Calculated properties

[DFT-PBEsol] MgZnHgO₃ in P2/m, #10, +1% uniaxial deformation along [001] (remark: doubtful): one-third of the trace of the high-frequency dielectric tensor = 6.375, static refractive index n(0) averaged over directions = 2.525
[hybrid DFT (HSE06)] CsTlTaSI5 in Imm2: average distance between Tl and its 12 nearest neighbours = 4.154 Å
[DFT (r2SCAN)] BeHg₃S₂Se₂ in Fmm2, #42: cell volume per atom = 24.1 Å³/atom
[DFT (LDA)] delafossite AgAlO2 in R-3m, +2.4% biaxial strain in the (10-10) plane: cell volume per atom = 11.0 Å³/atom [experimental value: unstrained AgAlO2 (P63/mmc): volume = 11.09 Å³/atom (diffraction)]